Calculated properties

[DFT-PBE] NaNbS3 in R3c: volume = 22.1 Å³/atom
[DFT-PBEsol] stannite Cu2HgSnSe4 in I-42m, +1.5% uniaxial strain along [001]: volume = 24.2 Å³/atom; vs observed: unstrained Cu2HgSnSe4 (I-42m): volume 24.25 Å³/atom (diffraction)